At the OFR2 level, ZrNbP2 (P-6m2) (at 5 GPa) shows a mean density of states in a window of roughly ±0.2 eV centred on E_F of 0.615 states/eV per atom and an average band velocity magnitude at E_F of 3.531 10⁵ m/s.
At the N12 level, In2GaTeSe2 (Cm) (remark: doubtful: it includes the strain energy of another functional's geometry) shows a formation energy of -0.39 eV/atom.
According to SCAN+rVV10, Be3Cd3SeTe5 (P3m1) has a CBM effective mass of 0.16 mₑ.
At the r2SCANh level, the indium sulfide InS (Pnnm) (shear strain of +1.12% between the [010] and [100] directions) shows a calculated lowest direct bandgap of 2.667 eV and an optical transition energy (median) of 5.298 eV. When unstrained InS (orthorhombic, Pnnm) is measured, the smallest direct gap is 2.58 eV (single crystal, 10 K, optical absorption).